compound  space group  measured  theory  atomic volume [Å^3/atom]
NaCoGeO4  P2/c  -  DFT (r2SCAN)  11.0
Sc4C3  I-43d  -  r2SCAN+rVV10  13.2
Na2BeGeO4  Pc  -  DFT (r2SCAN)  11.3
KBOS  C2  -  DFT (PBE)  23.7
Cu2MnFeS4  I-42m  -  DFT (r2SCAN)  18.5
KHAs2O6  C2  KHAs2O6 (P21/c): volume = 13.29 Å³/atom (293 K, diffraction)  hybrid DFT (HSE06)  19.1
BaSnS2  P21/c  volume = 28.57 Å³/atom (diffraction)  DFT (PBE)  30.4
tetrasodium orthosilicate  P-1  volume = 12.71 Å³/atom (diffraction)  DFT (r2SCAN)  12.6